First-principles data

Task: estimate the r²SCAN result for MgNiO2 in I41/amd (+2% biaxial strain in the (001) plane, other dimensions held) (remark: not the ground state; without LO-TO splitting).
Answer: highest optical phonon frequency at Γ 502 cm⁻¹

Task: estimate the WC result for ordered Ba0.5Ca0.5Y2 in P4/mmm.
Answer: mean atomic volume 35 Å³/atom

Task: estimate the HISS result for rock-salt InN in Fm-3m.
Answer: mean atomic volume 12 Å³/atom
In experiments on InN (P63mc), the volume is 15.39 Å³/atom (diffraction).

Task: estimate the PBEsol result for LaPtGe in P63/mmc.
Answer: density of states within about 0.2 eV of the Fermi energy 0.961 states/eV per atom, intraband plasma frequency ωp (isotropic average) 4.247 eV, in-plane Drude plasma frequency 4.414 eV, Drude ħω_p (c-axis component) 3.893 eV, orientationally averaged ρλ figure of merit 11.49 10⁻¹⁶ Ω m² and ρλ figure of merit for basal-plane transport 12.18 10⁻¹⁶ Ω m²

Task: estimate the PBEsol result for ordered Cd0.5Zn0.5Se in R3m (-1% biaxial strain in the (0001) plane).
Answer: calculated smallest valence-to-conduction band gap at the same k-point 0.585 eV
In experiments on unstrained Cd0.5Zn0.5Se (alloy, F-43m), the band gap is 2.1 eV (experimental value quoted from Adachi's 2009 compilation).

Q: What does HSE06 give for Pd6WMg in P4/mmm (remark: without LO-TO splitting)?
A: The highest optical phonon frequency at Γ is 249 cm⁻¹.

Q: What does PBEsol give for Zr3Zn in Pmm2?
A: The ΔHf is 0.0 eV per atom.

Q: What does HSE06 give for Na3TeO3F3 in R3 (at 12 GPa) (remark: without LO-TO splitting)?
A: The highest optical phonon frequency at Γ is 872 cm⁻¹.

Task: estimate the PBEsol result for CsLiZnO2 in I-4m2 (remark: without LO-TO splitting).
Answer: highest optical phonon frequency at Γ 499 cm⁻¹

Q: What does mBEEF give for RbBiSeTe in R3m?
A: The mean atomic volume is 36 Å³/atom.

Q: What does HSE06 give for ordered Si0.25Ge0.75O2 in P-4 (+2.4% biaxial strain in the (001) plane)?
A: The lattice parameter a is 5.181 angstrom, the lattice parameter c is 7.429 angstrom, the ρ is 3.115 g/cm³, the mean nearest-neighbour (NN) spacing is 1.689 angstrom, the shortest Si–X distance (X in the first shell) is 1.623 angstrom and the distance from silicon to the furthest atom in its first coordination sphere is 1.623 angstrom.

Task: estimate the r2SCAN+rVV10 result for AgZn2Ga in R3m (remark: doubtful: it includes the strain energy of another functional's geometry).
Answer: ΔHf 0.0 eV per atom

Task: estimate the HSE12s result for Pt2Mo-type Ni2V in Immm (+3% uniaxial strain along [001]).
Answer: lowest zone-center optical phonon frequency (negative if imaginary) 183.1 cm⁻¹

Task: estimate the PBEsol result for PdCoMn4V6 in I4/mmm.
Answer: density of states within about 0.4 eV of the Fermi energy 0.897 states/eV per atom, spin polarisation in the vicinity of the Fermi level 3.95 % and highest spin magnetic moment among all atomic sites 0.935 μ_B

Q: What does r²SCAN give for GaRb2F5 in P4/mmm (on the lattice of K2GaF5)?
A: The mean nearest-neighbour (NN) spacing is 2.118 angstrom and the average of the 10 shortest interatomic distances from the Rb site is 2.873 angstrom.

Task: estimate the r2SCAN+rVV10 result for SrGe2Br6 in C2/m.
Answer: ΔHf -1.3 eV per atom

Q: What does r2SCAN+D3(BJ) give for Ti2ZrSe6 in P-3m1?
A: The density of states within about 0.2 eV of the Fermi energy is 0.153 states/eV per atom.

Task: estimate the rev-vdW-DF2 result for 1T-palladium ditelluride (-1% uniaxial strain along [11-20]) (remark: without LO-TO splitting).
Answer: highest optical phonon frequency at Γ 180 cm⁻¹

Q: What does PBEsol give for SrMgIrGa in R3m?
A: The ΔHf is -0.4 eV per atom.

Task: estimate the r²SCAN result for Al5N2P3 in R3m.
Answer: ΔHf -0.7 eV per atom

Task: estimate the PBEsol result for LiIrBi2O6 in R3.
Answer: density of states within about 0.2 eV of the Fermi energy 0.458 states/eV per atom

Task: estimate the HLE17 result for zinc titanium nitride (ZnTiN2) in I-42d.
Answer: electron band mass 0.93 m₀

Task: estimate the HSE06 result for Zr3TaSi4 in Pm.
Answer: mean atomic volume 17 Å³/atom

Task: estimate the r²SCAN result for Ga5CuY in P4/mmm.
Answer: lowest zone-center optical phonon frequency (negative if imaginary) 61.72 cm⁻¹

Q: What does LDA give for MgRuIrGe in F-43m?
A: The mean atomic volume is 13 Å³/atom.

Task: estimate the r²SCAN result for Ba2TeH2 in I4/mmm.
Answer: lattice parameter a 4.404 angstrom, lattice parameter c 13.93 angstrom, ρ 4.971 g/cm³, mean nearest-neighbour (NN) spacing 2.873 angstrom and mean separation ⟨d⟩ between tellurium and its 20 closest neighbors 4.003 angstrom

Task: estimate the r²SCAN result for TiWC2 in R-3m.
Answer: lattice parameter a 3.059 angstrom, lattice parameter c 15.09 angstrom, ρ 10.42 g/cm³ and mean nearest-neighbour (NN) spacing 2.166 angstrom

Q: What does rVV10 give for SnZn in Pm-3m (remark: doubtful: it includes the strain energy of another functional's geometry)?
A: The ΔHf is 0.2 eV per atom.

Task: estimate the optB86b-vdW result for Ni2CuAgO4 in P-6m2.
Answer: net spin moment 0.2 μ_B/atom

Q: What does HSE06 give for AlCu2Ag in Ama2 (on the lattice of AgCu2Sn)?
A: The density of states within about 0.2 eV of the Fermi energy is 0.297 states/eV per atom.

Task: estimate the EAM (force field) result for NiWTi2 in Immm.
Answer: mean atomic volume 16 Å³/atom

Task: estimate the PBEsol result for CuIr3 in R-3m.
Answer: ρ 19.61 g/cm³, mean nearest-neighbour (NN) spacing 2.639 angstrom, lattice parameter a 2.697 angstrom, lattice parameter c 25.82 angstrom and average of the 12 shortest interatomic distances from the Cu site 2.659 angstrom